First-principles data

Formula; Space group; System; experiment; Theory; Result
cubic NbScCa2O6; Fm-3m, #225; in the Sr2ScNbO6 lattice; -; hybrid DFT (HSE06); theoretical E_g (direct) 4.276 eV
monoclinic Al2In2BP5; Cm, #8; -; -; DFT (r2SCAN); theoretical E_g (direct) 1.024 eV
C8H6N2O2Se4; P-1; +1.6% biaxial strain in the (100) plane; -; N12-SX; theoretical E_g (direct) 1.381 eV
triclinic C10H14O4Pt; P-1, #2; under 4 GPa pressure; -; HSE06+D3(BJ); theoretical E_g (direct) 3.489 eV
orthorhombic Sn3Mg4S7; Imm2, #44; -; -; hybrid DFT (HSE06); "theoretical E_g (direct) 1.075 eV; hole effective mass (harmonic mean over directions) 0.320 mₑ"
Mg4WTe3O16; C2; -3% biaxial strain in the (001) plane; -; DFT-PBEsol; theoretical E_g (direct) 2.244 eV
orthorhombic Sr3BaSeTe3; Amm2, #38; (010)-plane biaxial strain: -1%; -; hybrid DFT (HSE06); "theoretical E_g (direct) 2.418 eV; hole effective mass (harmonic mean over directions) 0.388 mₑ; E(ε) − E(0) 2.245 meV per atom; mean in-plane stress (negative in compression) -0.965 GPa"
orthorhombic yttrium orthotantalate; Cmc21, #36; -; YTaO4 (C2/c): band gap 5.0 eV (transmittance); hybrid DFT (HSE06); theoretical E_g (direct) 5.303 eV